Calculated properties

PBE run on ordered AlAs0.5Sb0.5 (Pmm2) finished: directionally averaged hole effective mass (harmonic mean) = 0.295 m_e
PBEsol run on V3As2Se3 (P31m), neutral V-on-As antisite, 24-atom cell, from the pure elements (remark: doubtful) finished: formation energy E_f = 0.01 eV
PET-OMAD-S (machine-learned potential) run on HfTa2C3 (Immm) (remark: without LO-TO splitting) finished: ω_max(Γ) = 655 1/cm
PET-OMAD-S (machine-learned potential) run on Ta3WMo2 (Amm2), (010) surface, 4.8 Å film finished: surface energy σ = 3.34 J m⁻²
PBE run on ScTiCN(11-20) (R3m), 9.4 Å slab (remark: doubtful) finished: DOS near E_F (about ±0.2 eV) = 0.107 states/eV per atom
HSE06@PBE run on Ga2AlAs2Sb(100) (Pmn21), 6.2 Å slab finished: theoretical VBM–CBM gap = 0.67 eV
PBEsol run on Ta2VSi6 (C222) finished: unit-cell edge length a = 4.671 Å, lattice parameter b = 8.184 Å, lattice parameter c = 6.482 Å, D_calc = 7.791 g/cc, avg. NN distance r_NN = 2.516 Å, closest atom–atom distance = 2.495 Å
PBE+D3(BJ) run on TaS2 (R-3m), 2D slab, layer count 4 finished: workfunction = 5.07 eV [measured: TaS2 (P63/mmc): work function 5.6 eV]
PBEsol run on AuIn (Pm) finished: E_f = -0.14 eV per atom [measured: AuIn (phase not stated): formation enthalpy -10.8 kcal/mol (298.15 K)]
r2SCAN run on CoNiSi4 (P4/mmm), point defect Fe_Co, substituted fraction x = 1/4 (remark: doubtful: it includes the strain energy of another functional's geometry) finished: substitution energy E_sub = 0.74 eV
PET-OMat-S (machine-learned potential) run on Si3CGe2(100) (I-4m2), 3.6 Å slab finished: surface energy σ = 0.82 J m⁻²
r2SCAN run on Fe3Sn(110) (Fm-3m), 8.4 Å slab (remark: doubtful: it includes the strain energy of another functional's geometry) finished: surface energy σ = 1.27 J m⁻²
PBE run on ordered InP0.75As0.25 (I212121) finished: compression modulus = 57 GPa
PBEsol run on CdSnAsP (I212121) finished: E_f = -0.08 eV per atom
PBEsol run on InGa2Al3PN5 (Cm) finished: volume = 13.0 Å³ per atom
PBE run on ordered Sn0.5Si0.5O2 (Cmmm), point defect P_O (3-fold site), substituted fraction x = 1/16 finished: M_tot per cell = 1 Bohr magnetons, largest on-site spin moment = 0.346 Bohr magnetons
PBEsol run on MgAl (Pmma) finished: D_calc = 2.255 g/cc, avg. NN distance r_NN = 2.933 Å, mean nearest-neighbour (NN) distance of magnesium for a coordination number of 12 = 2.995 Å, mean nearest-neighbour (NN) distance of aluminum for a coordination number of 12 = 2.984 Å
LDA run on Al5P4As (R3m) finished: conduction-band effective mass = 0.33 m_e
r2SCAN+SOC run on LaCuGa3 (I4mm) finished: DOS near E_F (about ±0.4 eV) = 0.297 states/eV per atom
rev-vdW-DF2 run on GeCrTe3 (R-3), 2D slab, layer count 2 finished: magnetic moment per atom = 0.60 μB per atom
PBE run on SnSi4CGe4 (Cm), neutral point defect V_Ge (site 1 of 4), 30-atom simulation cell finished: DOS near E_F (about ±0.4 eV) = 0.115 states/eV per atom
PBEsol run on TaSi(0001) (P63/mmc), 14.8 Å slab (remark: doubtful) finished: DOS near E_F (about ±0.2 eV) = 0.615 states/eV per atom
PBE run on zinc-blende InSb(110) (F-43m), 6.9 Å slab finished: surface energy σ = 0.40 J m⁻²
r2SCAN run on ordered Ta0.5Nb0.5Ru3 (P4/mmm), point defect Ag_Ru (next to 8 Ru and 4 Ta), substituted fraction x = 1/24 finished: DOS near E_F (about ±0.4 eV) = 1.026 states/eV per atom
PBEsol run on InGaAlP3(010) (Imm2), 5.9 Å slab finished: conduction band minimum below the vacuum level = 5.00 eV
HSE06@PBE run on KInS2(110) (I-42d), 7.6 Å slab finished: ionization potential = 5.78 eV
r2SCAN run on Ba2ZrTiO6 (P4mm) finished: theoretical VBM–CBM gap = 2.85 eV [measured: Ba2ZrTiO6 (alloy, Pm-3m): band gap 3.3 eV (diffuse reflectance)]
HSE03 run on ordered PbS0.5Se0.5(110) (P4/mmm), 11.9 Å slab finished: conduction band minimum below the vacuum level = 3.17 eV
PBE run on PdNiTe4(010) (C2/m), 4.0 Å slab finished: DOS near E_F (about ±0.2 eV) = 0.652 states/eV per atom
PBE run on MgAlInS4 (Imma) finished: static k value = 12.0
PBE run on ordered Zr0.5Ti0.5Si, (100)-cut slab, roughly 8 angstroms thick, using the ordered phase's crystallographic axes, outermost titanium atoms replaced by vanadium finished: magnetic moment per atom = 0.17 μB per atom
MACE-MPA-0 (machine-learned potential) run on InGa4P5 (R3m), (11-20) surface, 5.9 Å film finished: surface energy σ = 0.66 J m⁻²